Calculated properties

Within PBEsol, K2TaNbO6 (Imm2) (+1% biaxial strain in the (010) plane) (remark: without LO-TO splitting) is found to have a highest-frequency Γ mode without LO–TO splitting of 890 cm⁻¹. Sc$_{6}$Se$_{5}$S (P-62m, #189) was studied in r²SCAN+rVV10, where its electronic DOS in a window of about ±0.4 eV centered on the Fermi energy equals 0.634 states/eV per atom. Ga$_{2}$MgSe$_{2}$Te$_{2}$ (P1, #1) was studied in LDA, where its electron effective mass m* equals 0.15 mₑ. MgSe$_{2}$ (Pnnm, #58) (in the MgTe$_{2}$ lattice) was studied in PBEsol (remark: doubtful), where its mean clamped-ion dielectric constant equals 7.522 and its direction-averaged n(0) equals 2.743. stannite HgCu$_{2}$SiTe$_{4}$ (I-42m, #121) was studied in r²SCAN, where its formation energy equals -0.2 eV atom⁻¹. Within r²SCAN, Ru$_{3}$Si$_{2}$ (P-3m1, #164) is found to have a formation energy of -0.4 eV atom⁻¹. LiSnNO (R3m) was studied in SevenNet-l3i5 (machine-learned potential), where its Voigt–Reuss–Hill shear modulus equals 35.67 GPa, its Young's modulus (Voigt–Reuss–Hill average) equals 92.12 GPa, its elastic constant C$_{11}$ equals 175.9 GPa, its elastic constant C$_{12}$ equals 68.92 GPa, its elastic constant C$_{13}$ equals 29.49 GPa and its elastic constant C$_{33}$ equals 97.25 GPa. Within r²SCAN, Au$_{2}$Cs$_{4}$PSb (Amm2, #38) is found to have a m$_{h}$* (harmonic average over directions) of 1.034 mₑ. L12 PtFe$_{3}$ (Pm-3m, #221) (+1.2% equibiaxial strain in (110)) was studied in r²SCAN (remark: without LO-TO splitting), where its highest-frequency Γ mode without LO–TO splitting equals 284 cm⁻¹. Within PBEsol+D3, SnSrS$_{3}$ (R-3c, #167) is found to have a formation energy of -1.2 eV atom⁻¹. AuBa$_{2}$ (P-3m1, #164) ([11-20]–[0001] shear strain: +1.5%) was studied in HSE06, where its calculated E$_{g}$ equals 0.0 eV. Within PET-OMAD-S (machine-learned potential), orthorhombic PbBr$_{2}$ (P = 6 GPa) is found to have a volume per atom of 26 A^3/atom. In the lab, PbBr2 (Pnma) at ambient pressure shows a volume of 30.32 Å³/atom (diffraction). Within r²SCAN, Sn$_{2}$AgPd$_{2}$ (P3m1, #156) is found to have a ρ × λ parallel to the c axis of 23.19 10⁻¹⁶ Ω m². Within PBEsol, V$_{2}$Ni$_{2}$ZnO$_{8}$ (Cmce, #64) is found to have a formation energy of -1.7 eV atom⁻¹. Within HSE06, Ga$_{2}$AgPt$_{2}$ (P-3m1, #164) (in the Pt$_{2}$ZnGa$_{2}$ lattice) is found to have a calculated E$_{g}$ of 0.0 eV. Li2PbF6 (P-31m) was studied in vdW-DF2, where its volume per atom equals 12 A^3/atom. LaBa$_{3}$ (Cmmm, #65) was studied in MS1, where its formation energy equals 0.1 eV atom⁻¹. SrBa$_{2}$S$_{3}$ (Immm, #71) was studied in HSE06 (remark: doubtful), where its electron effective mass m* equals 0.42 mₑ. Within PBEsol on HSE06 bands + spin-orbit coupling, AlGaBP$_{3}$ (P3m1, #156) is found to have a hole mobility in the ab plane at room temperature of 483.6 cm²/(V s), a μ$_{h}$ (∥ c, 300 K) of 145.8 cm²/(V s), an average μ$_{h}$ in the strain plane at room temperature of 483.6 cm²/(V s) and a hole drift mobility perpendicular to the plane of strain (T = 300 K) of 145.8 cm²/(V s). Within PBEsol, Cd3ZnS2Te2 (Pmm2) is found to have a volume per atom of 28 A^3/atom. ZnHgCdSe$_{3}$ (Imm2, #44) was studied in WC, where its volume per atom equals 26 A^3/atom. CsBa2O6I (R3) was studied in SevenNet-0 (machine-learned potential), where its formation energy equals -1.7 eV atom⁻¹. Zn$_{2}$MgO$_{3}$ (I4/mmm, #139) (P = 4.5 GPa) was studied in r²SCAN, where its volume per atom equals 9 A^3/atom. Within PBEsol, LiSe (Immm, #71) is found to have an electronic DOS in a window of about ±0.2 eV centered on the Fermi energy of 0.268 states/eV per atom and an average Fermi velocity of 8.567 10⁵ m/s. Within HSE06, ReVP$_{2}$ (P-3m1, #164) is found to have an electronic DOS in a window of about ±0.4 eV centered on the Fermi energy of 0.356 states/eV per atom and a frequency of the highest optical mode at Γ in the computed cell of 462.4 cm⁻¹. Within PBEsol, L12 Pd$_{3}$Cr (remark: not the ground state) is found to have a magnetization M of 0.7 μ_B/atom. Nb$_{2}$BaO$_{6}$ (C2/m, #12) was studied in LDA (remark: doubtful), where its m$_{h}$* (harmonic average over directions) equals 1.177 mₑ. Pd$_{5}$Mn (P-62m, #189) ([1-100]–[11-20] shear strain: +4.5%) was studied in PBEsol+DMFT (remark: not the ground state), where its maximum long-time d-shell magnetic moment in the paramagnetic phase equals 4.139 μ_B and its maximum equal-time d-shell moment equals 4.212 μ_B. Within MACE-MPA-0+D3(BJ) (machine-learned potential), Mg2Al2S3Te2 (P-3m1) (-2.4% biaxial strain in the (0001) plane) is found to have a volume per atom of 23 A^3/atom. Ni$_{3}$RuLu$_{2}$ (R-3m, #166) (ε$_{biax}$ = -3.6% in the (10-10) plane, all other strains zero) was studied in r²SCAN+rVV10+SOC, where its electronic DOS in a window of about ±0.2 eV centered on the Fermi energy equals 0.803 states/eV per atom. Within PET-OMAD-S (machine-learned potential), Cd$_{3}$Se$_{2}$Te (P3m1, #156) is found to have a volume per atom of 30 A^3/atom. Na2HgTe2 (P21/m) (on the lattice of In2HgTe2) was studied in PBEsol (remark: without LO-TO splitting), where its highest-frequency Γ mode without LO–TO splitting equals 178 cm⁻¹.